compound & symmetry & system & theory & remark & result & experiment \\
\hline
orthorhombic Ba2RhPdIn6(101) surface & Immm, no. 71 & terminated by a half-occupied layer of Pd, with 2 In beneath & r2SCAN & - & isotropic surface stress f (tensile positive) 0.2 N/m & - \\
wurtzite AlN & P63mc & interstitial Ru & HSE06 & - & (3+/2+) charge transition level above the VBM 0.41 eV; (3+/2+) charge transition level below the CBM 5.19 eV; (2+/1+) charge transition level above the VBM 3.44 eV; (2+/1+) charge transition level below the CBM 2.16 eV; (1-/2-) charge transition level above the VBM 4.89 eV; (1-/2-) charge transition level below the CBM 0.71 eV & - \\
YBi2ScO6 & R3 & (11-20) surface, ending in O over O and O, from the bulk band edges & r2SCAN & - & electron affinity χ 2.91 eV & - \\
tetragonal zinc orthosilicate & I-42d, no. 122 & silicon-site phosphorus & DD-RSH-CAM & - & (1+/0) charge transition level above the VBM 6.76 eV; (1+/0) charge transition level below the CBM 0.06 eV & - \\
thenardite (Na2SO4) & Fddd & (111) surface, ending in Na over O, from the bulk band edges & r2SCAN & - & IP 5.45 eV & - \\
cubic boron nitride & - & nitrogen-site oxygen adjacent to nitrogen-site carbon & PBE0 & at or just beyond a band edge in HSE06 & (0/2-) charge transition level above the VBM 6.34 eV; (0/2-) charge transition level below the CBM 0.22 eV & - \\
orthorhombic Mg2GaPN4(010) surface & Pmn2_1, no. 31 & terminated by 2 Mg, with 2 N beneath, from the bulk band edges & r2SCAN & - & IP 4.50 eV & - \\
Ni2Mn3O8 & C2/m & (100) surface, ending in Ni over 4 O & r2SCAN+U & - & Ni magnetic moment (topmost sites, within atomic spheres) 1.54 μ_B; Mn magnetic moment (topmost sites, within atomic spheres) 2.58 μ_B & - \\
diamond cubic Si & Fd-3m & Au on Si's site next to interstitial Li & HSE06 & - & E_bind (energy released on pairing) for Au_Si (q = 0) + Li_i (q = +1) ⇌ (Au_Si-Li_i) (q = +1) 0.29 eV; E_bind (energy released on pairing) for Au_Si (q = -1) + Li_i (q = +1) ⇌ (Au_Si-Li_i) (q = 0) 0.71 eV; E_bind (energy released on pairing) for Au_Si (q = -1) + Li_i (q = +1) + e⁻ ⇌ (Au_Si-Li_i) (q = -1) 1.13 eV; E_bind (energy released on pairing) for Au_Si (q = -1) + Li_i (q = +1) + 2 e⁻ ⇌ (Au_Si-Li_i) (q = -2) 1.16 eV & - \\
monoclinic Na3Mn2SbO6(010) surface & C2/m, no. 12 & NaMn-terminated, with 2 O beneath & r2SCAN+U & - & Mn magnetic moment (topmost sites, within atomic spheres) 3.95 μ_B & - \\
hexagonal Sr3Co(CN)3(0001) surface & P6_3/m, no. 176 & Sr3Co(CN)3-terminated, with Sr3Co(CN)3 beneath & r2SCAN & - & surface formation energy 0.71 J/m^2 & - \\
monoclinic SrAg2SnSe2S2(001) surface & C2, no. 5 & terminated by a half-occupied layer of Sr, with Se, Ag and SnS beneath, from the bulk band edges & r2SCAN+rVV10 & - & IP 3.57 eV & - \\
ZrCuGe & Pnma & (100) surface, ending in Zr over Cu & r2SCAN & - & surface formation energy 2.12 J/m^2 & - \\
wurtzite beryllia & - & - & r2SCAN & - & mean atomic volume 6.8 Å3/atom & volume 6.90 Å³/atom (diffraction) \\
monoclinic PdV2Se2S4 & C2/m, no. 12 & - & r2SCAN+rVV10 & - & layer thickness between outermost atomic planes 3.40 Å; basal spacing of the crystal 5.90 Å; shortest interatomic distance between layers 3.46 Å & - \\
tetragonal Ca2Ni4ZnP3(112) surface & P-4m2, no. 115 & NiP-terminated, with Ca2Ni2ZnP beneath & r2SCAN & - & isotropic surface stress f (tensile positive) 1.3 N/m & - \\
jimboite (manganese orthoborate) & - & (001) surface, Mn-terminated, with 2 O beneath, from the bulk band edges & HSE06 & - & IP 5.38 eV & - \\
CH3CsN2O & P212121 & neutral N vacancy, site 4a at 0.22 0.69 0.92, N-rich & r2SCAN+rVV10 & - & defect formation energy 2.62 eV & - \\
InTeSe3 & P21/m & (100) surface, ending in Se over Te, Se and In & r2SCAN+rVV10 & - & workfunction 5.46 eV & - \\
trigonal BiSnSbO6 & P312, no. 149 & bismuth-site vacancy, in the growth that favours it most & r2SCAN with HSE06 band edges & - & defect formation energy at mid-gap 2.91 eV & - \\
LaMg2NbN4 & Pmn21 & N vacancy, site 4b at 0.22 0.66 0.61 & r2SCAN with HSE06 band edges & further charges may be stable & full width at half maximum of the emission band at 300 K for electron capture at charge +2 0.43 eV & - \\
palmierite (lead potassium sulfate) & - & lead-site bismuth & DD-RSH-CAM & - & (1+/0) charge transition level above the VBM 5.27 eV; (1+/0) charge transition level below the CBM 2.84 eV; (0/1-) charge transition level above the VBM 5.79 eV; (0/1-) charge transition level below the CBM 2.32 eV & - \\
monoclinic CdNpCl6 & C2/m, no. 12 & - & r2SCAN+rVV10 & - & distance between the nearest neptunium and chlorine atoms 2.58 Å; distance between the nearest cadmium and chlorine atoms 2.61 Å & - \\
orthorhombic Ca5Al2P6 & Pbam, no. 55 & phosphorus-site selenium, site 4h at 0.16 0.1 0.5 & r2SCAN with HSE06 band edges & - & no. of unpaired electrons for defect charge +1 0.00; no. of unpaired electrons for defect charge 0 1; no. of unpaired electrons for defect charge -1 0.00 & - \\
2H-MoS2 & P63/mmc & F on S's site next to N on S's site & r2SCAN & - & lowest calculated energy vs. the NN pair (charge 0, separation 4.44 Å) 0.50 eV; lowest calculated energy vs. the NN pair (charge 0, separation 4.77 Å) 0.81 eV & - \\
monoclinic LuMoO4(110) surface & C2/c, no. 15 & LuO-terminated, with O beneath, from the bulk band edges & r2SCAN+U & - & IP 3.93 eV & - \\
monoclinic V2O3(SeO4)2 & C2/c, no. 15 & interstitial hydrogen atom & r2SCAN with HSE06 band edges & - & (1+/0) charge transition level above the VBM 2.44 eV; (1+/0) charge transition level below the CBM 1.30 eV & - \\
trigonal Nb3SBr7 & P3m1, no. 156 & sulfur-site vacancy & r2SCAN+rVV10 with HSE06 band edges & - & zero-phonon line for electron capture in charge state +1 1.12 eV; reorganisation energy λ for electron capture by a centre of charge +1 0.23 eV; mean energy of the phonons coupled to electron capture by a center of charge +1 27 meV; S (Huang–Rhys, lower bound) for e⁻ capture at q = +1 8.4; classical barrier height E_b for radiationless electron capture at defect charge +1 0.86 eV; vertical emission energy for radiative electron capture by the +1 state 0.89 eV & - \\
triclinic lutetium digermanate & P-1, no. 2 & interstitial oxygen & r2SCAN with HSE06 band edges & further charges may be stable & zero-phonon line for electron capture in charge state -1 3.40 eV; reorganisation energy λ for electron capture by a centre of charge -1 1.65 eV; mean energy of the phonons coupled to electron capture by a center of charge -1 52 meV; S (Huang–Rhys, lower bound) for e⁻ capture at q = -1 31.8; classical barrier height E_b for radiationless electron capture at defect charge -1 0.46 eV; vertical emission energy for radiative electron capture by the -1 state 1.75 eV & - \\
CaFe0.25Mg0.75Si2O6 & C2/c & random alloy & r2SCAN+U & - & E_mix 0.6 meV/atom; interaction parameter Ω 0.034 eV per shared site; crystal density 3.37 g/cc; excess volume relative to Vegard's law 0.0 % & - \\
V0.5Ta0.5B2 & P6/mmm & random alloy & r2SCAN & - & average nearest-neighbor distance d(V–B) 2.35 Å; average nearest-neighbor distance d(Ta–B) 2.39 Å & - \\
rhombohedral tricalcium tungstate & R-3, no. 148 & interstitial calcium & r2SCAN with HSE06 band edges & further charges may be stable & zero-phonon line for hole capture in charge state +1 3.73 eV; E_rel (h⁺ capture at q = +1) 1.15 eV; PL band maximum ħω_max for radiative capture of a VBM hole in charge state +1 2.59 eV; photoluminescence linewidth at 300 K for recombination of a valence-band hole with the defect in charge state +1 0.71 eV & - \\